Computed values

When the (11-20) MgS2 surface [R-3m] (21.9 Å film) is calculated with DFT (PBEsol), the ionization potential is 5.10 eV.
We ran HSE06 hybrid DFT on the neutral point defect V_Br in ordered Na3OBr0.5Cl0.5 [Fm-3m] (40-atom cell) and found that its calculated largest eigenvalue gap in the neighborhood of the Fermi level is 1.992 eV, its calculated energy of the lowest unoccupied state relative to the highest occupied state is 0.475 eV, its M_tot per cell is 1 μB and its largest single-site spin moment (m_max) is 0.007 μB.
We ran DFT-LDA on ScInO3 [R32] and found that its E_form is -2.95 eV per atom.
When the (110) TiNi2AuZn2 surface [P4mm] (6.3 Å film) is calculated with revPBE, the work function is 3.85 eV.
We ran rev-vdW-DF2 on a sheet of 1T-HfSe2 [P-3m1] (2 layers) and found that its ionization potential is 5.64 eV.
We ran DFT (PBEsol) on VSn3O8 [Immm] and found that its calculated VBM–CBM gap is 0.32 eV.
We ran DFT (PBEsol) on the (001) Ta2NbSi6 surface [C222] (13.2 Å film) and found that its electronic density of states near the Fermi level (within about 0.2 eV) is 0.672 states/eV per atom.
We ran HSE06@PBE on a sheet of InGaSe2 [Pm] (2 layers) (remark: doubtful) and found that its EA is 4.30 eV.
We ran DFT (PBEsol) on a (001)-oriented surface of LaNbO4 (lanthanum niobate) [I41/a] (5.8 Å film) and found that its calculated VBM–CBM gap is 4.17 eV. Measurements on bulk LaNbO4 (monoclinic fergusonite, C2/c) find a band gap of 4.35 eV (powder, UV-vis diffuse reflectance).
We ran DFT (PBE) on epsilon-Cu3Sn [Pmmn] and found that its electronic density of states near the Fermi level (within about 0.2 eV) is 0.266 states/eV per atom.
When a neutral Ge vacancy in GeSi3O8 [P2/m] (48-atom cell, from the pure elements) is calculated with r2SCAN meta-GGA (remark: doubtful: it includes the strain energy of another functional's geometry), the E_f is 11.86 eV.
When the (010) ordered Mg0.25Zn0.75O surface [Cm] (8.1 Å film) is calculated with HSE06@PBE, the ionization potential is 7.33 eV.
We ran DFT (PBEsol) on the neutral point defect Al_Ga in Ga2AlN3 [Imm2] (30-atom cell, from the pure elements) and found that its E_f is -1.74 eV.
We ran DFT (PBEsol) on alpha-cristobalite GeO2 [P41212] and found that its G_Hill is 23.43 GPa, its VRH Young's modulus is 49.23 GPa, its c11 is 42.08 GPa, its c12 is 1.91 GPa, its c13 is 9.02 GPa and its c33 is 40.60 GPa. Measurements on GeO2 (amorphous) find a shear modulus of 18 GPa and a Young's modulus of 43.1 GPa.
We ran PET-MAD-S 1.6 (machine-learned potential) on CuZnAl4 [I422] and found that its lowest optical phonon frequency at Γ (imaginary shown as negative) is 138.6 cm-1.
We ran r²SCAN+D3(BJ) on a neutral Te-on-Se antisite (next to 1 Bi and 2 Sb) in Bi3Sb3Se4Te5 [P1] (30-atom cell) and found that its average outward displacement of the defect's nearest neighbors is 0.034 Å and its largest atomic shift in the host crystal is 0.049 Å.
When SiC3 [C2] is calculated with GFN1-xTB (tight binding), the mixing energy relative to Si and C in the P43212 structure is 379.1 meV/atom.
When a (11-20)-oriented surface of LiInTe2 (lithium indium telluride) [P3m1] (6.8 Å film) is calculated with HSE06+D3(BJ), the calculated VBM–CBM gap is 2.02 eV. Measurements on bulk LiInTe2 (tetragonal, I-42d) find a band gap of 1.5 eV (direct).
When a sheet of GeP [C2/m] (2 layers) is calculated with HSE06@PBE, the ionization potential is 5.12 eV.
When the (010) ordered Ga0.2Al0.8P0.8As0.2 surface [Cm] (5.9 Å film) is calculated with MACE-MPA-0 (machine-learned potential), the surface energy σ is 0.78 J m-2.
We ran r2SCAN meta-GGA on the (11-20) ordered ZnS0.4Te0.6 surface [R3m] (4.1 Å film) and found that its ionization potential is 5.90 eV.
We ran DFT (PBE) on a neutral H interstitial in Cu2ZnSnS4 [I-4] (32-atom cell, from the pure elements) and found that its E_f is 1.17 eV.
We ran vdW-DF-cx on a sheet of 1T-HfS2 [P-3m1] (4 layers) and found that its cleavage energy is 0.37 J m-2.
We ran rev-vdW-DF2 on Ge2SSe [Pmn21] and found that its unit cell dimension a is 3.786 Å, its unit-cell edge length b is 10.77 Å and its cell length c is 4.353 Å.
When the (110) surface of CoNi2Cu2 [I4/mmm] (6.9 Å film) is calculated with DFT (PBEsol), the net spin moment is 0.57 μB per atom.
We ran PBEsol+D3 on a nanosheet of In2PBr [Pmn21] (2 layers) (remark: doubtful: the k-points may have missed a band edge, or a crossing of bands) and found that its ionization potential is 5.43 eV.
We ran AM05 on the (100) In2GaAs3 surface [Imm2] (6.3 Å film) (remark: doubtful: it includes the strain energy of another functional's geometry) and found that its surface energy σ is 0.56 J m-2.
We ran DFT-LDA on the (0001) beta-tin nitride surface [P63/m] (3.4 Å film) (remark: doubtful: the cells may differ in a second way, such as a distortion that only some of them made, so their differences needn't come from the stated change) and found that its calculated VBM–CBM gap is 1.32 eV. As measured, bulk Sn3N4 (Fd-3m) has a band gap of 1.6 eV (powder, soft X-ray absorption and emission spectroscopy).
When the (11-20) L11 CoPt surface [R-3m] (5.3 Å film) is calculated with DFT (PBEsol), the mean nearest-neighbour distance is 2.470 Å, the z_max − z_min of the slab's atomic positions is 3.948 Å and the separation of the closest pair of atoms is 2.417 Å.
We ran DFT (PBE) on the neutral point defect V_Al in NiCuAl [Imm2] (27-atom cell) and found that its average outward displacement of the defect's nearest neighbors is -0.042 Å and its largest atomic shift in the host crystal is 0.258 Å.
We ran DFT (PBE) on the (11-20) surface of ZrNb3C4 [R-3m] (4.8 Å film) and found that its surface energy σ is 3.19 J m-2.
We ran rSCAN on the (110) B3 aluminum arsenide surface (8.1 Å film) (remark: doubtful: it includes the strain energy of another functional's geometry) and found that its surface energy σ is 0.84 J m-2.